Calculated properties

Compound & Space group & Method & Result & observed \\
\hline
MnAg$_2$Cl$_4$ & Cmmm, no. 65 & HSE06+D3 & calculated E$_g$ (direct) 3.00 eV; theoretical density 4.26 g/cm^3 & - \\
Ga$_2$CaBr$_5$Cl & Pnma, no. 62 & HSE06 & calculated E$_g$ (direct) 4.55 eV & - \\
TiPdS$_2$ & P3m1, no. 156 & HSE06 & calculated E$_g$ (direct) 0.65 eV & - \\
Al$_2$SrC$_2$ & P$\bar{3}$m1, no. 164 & HSE06 & calculated E$_g$ (direct) 2.14 eV & - \\
PdBeS$_2$ & P$\bar{4}$m2, no. 115 & HSE06 & calculated E$_g$ (direct) 2.00 eV & - \\
HgSrF$_4$ & C2/c, no. 15 & HSE06 & calculated E$_g$ (direct) 4.40 eV & - \\
disulfur dibromide & Aea2, no. 41 & r2SCAN+rVV10 & calculated E$_g$ (direct) 2.29 eV & - \\
H$_{20}$Si$_{17}$O$_7$F$_{14}$ & P1, no. 1 & HSE06 & calculated E$_g$ (direct) 4.65 eV & - \\
lutetium oxybromide & P4/nmm, no. 129 & r2SCAN+rVV10 & calculated E$_g$ (direct) 4.72 eV & - \\
TiO2-II & Pbcn & HSE06 & calculated E$_g$ (direct) 4.27 eV & TiO2 (anatase, I41/amd): smallest direct gap = 3.5 eV \\
chromium sulfide bromide & I4$_1$md, no. 109 & HSE06 & calculated E$_g$ (direct) 2.34 eV & CrSBr (Pmmn): optical gap = 1.37 eV (20 K, exciton resonance from polarised reflectance) \\
SrCs$_2$H$_2$F$_2$ & I4/mmm, no. 139 & r²SCAN & calculated E$_g$ (direct) 3.88 eV & - \\
NbCuBr$_3$Cl$_3$ & R3, no. 146 & r2SCAN+D4 & calculated E$_g$ (direct) 0.75 eV & - \\
Li$_2$NaSb & I$\bar{4}$m2, no. 119 & HSE06 & calculated E$_g$ (direct) 1.59 eV & - \\
SrAg$_2$SiSe$_4$ & I222, no. 23 & HSE06 & calculated E$_g$ (direct) 1.42 eV & - \\
BaH$_2$SI$_2$ & Pnma, no. 62 & HSE06 & calculated E$_g$ (direct) 4.28 eV; calculated band gap including spin-orbit coupling 4.00 eV & - \\
CoTeCl & C2/m, no. 12 & HSE06 & calculated E$_g$ (direct) 1.93 eV & - \\
tungsten hexaiodide & R$\bar{3}$, no. 148 & HSE06 & calculated E$_g$ (direct) 0.12 eV & - \\
WS4 & Pmmm & HSE06 & calculated E$_g$ (direct) 1.23 eV & - \\
Sr2PtBr2 & R-3m & rev-vdW-DF2 & calculated E$_g$ (direct) 1.83 eV & - \\
PbGe$_2$Se$_2$S & Cc, no. 9 & HSE06 & calculated E$_g$ (direct) 1.64 eV & - \\
WNa$_3$O$_3$N & Pmn2$_1$, no. 31 & HSE06 & calculated E$_g$ (direct) 4.89 eV & - \\
Bi$_2$Ca$_2$Ba$_2$O & I4/mmm, no. 139 & r2SCAN+rVV10 & calculated E$_g$ (direct) 0.65 eV & - \\
zinc blende boron phosphide & F$\bar{4}$3m, no. 216 & HSE06 & calculated E$_g$ (direct) 4.34 eV & BP (F-43m): smallest direct gap = 4.25 eV (film, photo- and electroreflectance) \\
TaAl$_2$LiN$_4$ & I$\bar{4}$, no. 82 & HSE06 & calculated E$_g$ (direct) 4.33 eV & - \\
cubic cesium lead iodide & - & HSE06 & calculated E$_g$ (direct) 1.89 eV & - \\
Lu$_2$CN$_2$Cl$_4$ & C2/m, no. 12 & HSE06 & calculated E$_g$ (direct) 4.31 eV & - \\
SnGe$_2$O$_6$ & P$\bar{3}$1m, no. 162 & HSE06 & calculated E$_g$ (direct) 3.57 eV; theoretical density 6.60 g/cm^3; decomposition energy ΔE$_d$ (compound minus competing phases) 22 meV/atom & - \\
WThK$_2$O$_6$ & Fm$\bar{3}$m, no. 225 & HSE06 & calculated E$_g$ (direct) 3.94 eV & - \\
UGa$_2$O$_6$ & P$\bar{3}$1m, no. 162 & HSE06 & calculated E$_g$ (direct) 3.31 eV & - \\
Ta$_2$AgCsO$_6$ & R3m, no. 160 & r²SCAN & calculated E$_g$ (direct) 3.05 eV & - \\
PaLiF$_6$ & Fm$\bar{3}$m, no. 225 & HSE06 & calculated E$_g$ (direct) 6.87 eV & - \\